Within r²SCAN, copper indium sulfide (No. 160) is found to have a formation energy from the elements of -0.58 eV/atom. As measured, CuInS2 (I-42d) has a formation enthalpy of -222 kJ/mol (give or take 0.034, from 902 to 1,110 K, by Knudsen-cell mass spectrometry).
Within HLE16, indium nitride (+1.5% [1-100] uniaxial strain) is found to have a calculated band gap Eg of 0.57 eV. When unstrained InN (P63mc) is measured, the band gap is 0.7 eV (300 K, direct).
Within BEEF-vdW, Ca3MgO4 (No. 65) (-1.6% [001] uniaxial strain) is found to have a calculated band gap Eg of 4.03 eV.
InGeGaSe3 (No. 42) was studied in r²SCAN, where its average volume per atom equals 23.2 A^3/atom.
LaGa3Al2 (P-3m1) was studied in LDA+SOC, where its mean density of states in a window of roughly ±0.2 eV centred on EF equals 0.329 states/eV per atom.
Within LDA, MgIr2In (No. 225) is found to have a bulk modulus B of 199 GPa.
GaAl4As3Bi2 (R3m) was studied in HSE06, where its calculated smallest valence-to-conduction band gap at the same k-point equals 0.240 eV.
Zr2TiCo6Sn3 (No. 71) was studied in r²SCAN, where its formation energy from the elements equals -0.40 eV/atom.
Within WC, Ir2Cu (I4/mmm) is found to have a mean density of states in a window of roughly ±0.2 eV centred on EF of 0.978 states/eV per atom and an average Fermi velocity of 3.720 10⁵ m/s.
Mn4Rh4BiSb3 (No. 215) was studied in PBEsol, where its min. optical phonon freq. at Γ (imag. as negative) equals 81.75 cm⁻¹.
pyrite platinum pernitride ((001) biaxial strain, ε = +2.4%) was studied in r2SCAN+D3(BJ)-ATM, where its average volume per atom equals 9.7 A^3/atom.
Zn2Hg2Se3Te (No. 156) (fixed Cd2Hg2Se3Te cell) was studied in r²SCAN, where its mean nearest-neighbour distance equals 2.634 angstrom and its average distance from the Zn site to its 4 nearest neighbors equals 2.656 angstrom.